Pd (palladium) was studied in DFT-PBE, where its K0 equals 172 GPa. Experiment gives it a bulk modulus of 180.8 GPa (298 K, isothermal).
Within PBE+D3(BJ), ordered ReSSe0.75Te0.25 (P3m1) is found to have a ρ_calc of 9.157 g/cm³, a ⟨dNN⟩ of 2.474 Å, a lattice constant a of 3.239 Å, a lattice parameter c of 24.70 Å and an average nearest-neighbor distance at the 6-coordinate Re site of 2.487 Å.
Within DFT-PBEsol, MnCdSe2 (C2/m) (biaxial ε∥ = -0.5%, (010) plane) is found to have a lattice constant a of 14.30 Å, a lattice constant b of 3.891 Å, a lattice parameter c of 6.730 Å, a ρ_calc of 6.538 g/cm³, a ⟨dNN⟩ of 2.706 Å and a shortest Se–neighbor distance in the first coordination shell of 2.669 Å.
Within DFT-PBE, zinc-blende cuprous chloride (F-43m) (biaxial ε∥ = +0.75%, (110) plane) is found to have a mean atomic volume of 20 Å3/atom. As measured, unstrained CuCl (F-43m) has a volume of 19.90 Å³/atom (diffraction).
Within PET-OMat-S (machine-learned potential), ZnTe (zinc telluride) (+1.5% biaxial strain parallel to (110), zero out-of-plane strain) is found to have a ΔE vs. the undeformed cell of 3.890 meV atom⁻¹ and a mean biaxial stress (tension positive) of 1.351 GPa.
Ruddlesden-Popper distrontium stannate (I4/mmm) (biaxial ε∥ = -2.4%, (100) plane) was studied in DFT-PBE, where its hole effective mass (harmonic mean over directions) equals 1.382 m_0, its ΔE vs. the undeformed cell equals 14.40 meV atom⁻¹ and its mean biaxial stress (tension positive) equals -6.396 GPa.
CdCl2 (cadmium(II) chloride) (R-3m) was studied in LDA+U, where its calculated Eg^dir equals 3.281 eV. As measured, it has a band gap of 6.4 eV (single crystal, near-normal-incidence reflectance).
Within PBE+D3(BJ), ZrCl4 (zirconium(IV) chloride) (P2/c) (+2.4% [100] uniaxial strain, lateral dimensions fixed) is found to have a ⟨dNN⟩ of 2.397 Å, a shortest Zr–neighbor distance in the first coordination shell of 2.327 Å and a largest Zr–ligand distance in the first coordination shell of 2.679 Å.